Sr2TeSe (P4/mmm) / DFT-PBE / shear modulus (Hill average) 23.08 GPa / Young's modulus (Hill average) 57.04 GPa / highest zone-centre vibration of the computed cell 144.2 cm⁻¹ / energy of mixing from SrSe and SrTe in the Fm-3m structure 38.35 meV/atom / Poisson's ratio (Hill average) 0.235 / longitudinal speed of sound in a polycrystal 3.823 km/s
NbCo2Cu (P4/mmm) / MACE-MPA-0 (machine-learned potential) / shear modulus (Hill average) 60.50 GPa / Young's modulus (Hill average) 166.5 GPa / elastic constant C11 264.5 GPa / elastic constant C12 243.2 GPa / elastic constant C13 168.5 GPa / elastic constant C33 322.4 GPa
ReSTe (F-43m) / PET-OMAD-S (machine-learned potential) / shear modulus (Hill average) 39.17 GPa / Young's modulus (Hill average) 102.1 GPa / elastic constant C11 126.1 GPa / elastic constant C12 66.67 GPa / elastic constant C44 47.11 GPa / Poisson's ratio (Hill average) 0.303
cubic AlSb (F-43m, cubic), under uniaxial strain of +3% in the [110] direction / DFT-PBEsol / shear modulus (Hill average) 28.90 GPa / Young's modulus (Hill average) 72.85 GPa / energy relative to the unstrained cell 5.943 meV/atom / uniaxial stress, positive in tension 2.201 GPa / Poisson's ratio (Hill average) 0.260; vs observed: unstrained AlSb (F-43m): shear modulus = 33 GPa (polycrystal, 298 K), Poisson's ratio = 0.268 (isotropic average of measured elastic constants); unstrained AlSb (zincblende, F-43m): Young's modulus = 79.4 GPa (isotropic polycrystal average)
rock-salt SrO (Fm-3m, cubic) / DFT-PBEsol / shear modulus (Hill average) 59.45 GPa / Young's modulus (Hill average) 147.2 GPa / elastic constant C11 185.4 GPa / elastic constant C12 47.92 GPa / elastic constant C44 53.95 GPa; vs observed: shear modulus = 60.7 GPa (240 K, Hill average of single-crystal elastic constants), Young's modulus = 143 GPa (cubic, 293 K, polycrystal average from single-crystal data), C11 = 160.1 GPa (cubic, single crystal, 300 K), C12 = 43.5 GPa (rock salt, single crystal), C44 = 55.6 GPa (rocksalt)
trigonal ZrHf<sub>2</sub>CN<sub>2</sub> (P3m1, trigonal) / PET-OMat-S (machine-learned potential) / shear modulus (Hill average) 151.5 GPa / Young's modulus (Hill average) 372.8 GPa / elastic constant C11 431.3 GPa / elastic constant C12 126.7 GPa / elastic constant C13 139.9 GPa / elastic constant C33 398.9 GPa
B3 AlP / PET-OMAD-S (machine-learned potential) / shear modulus (Hill average) 42.80 GPa / Young's modulus (Hill average) 109.5 GPa / elastic constant C11 121.1 GPa / elastic constant C12 63.56 GPa / elastic constant C44 55.87 GPa / Poisson's ratio (Hill average) 0.279
rhombohedral ordered Ga<sub>0.5</sub>Al<sub>0.5</sub>N (R3m, rhombohedral), under uniaxial strain of +0.5% in the [1-100] direction / DFT-PBEsol / shear modulus (Hill average) 111.1 GPa / Young's modulus (Hill average) 279.7 GPa / energy relative to the unstrained cell 0.224 meV/atom / uniaxial stress, positive in tension 1.490 GPa / Poisson's ratio (Hill average) 0.259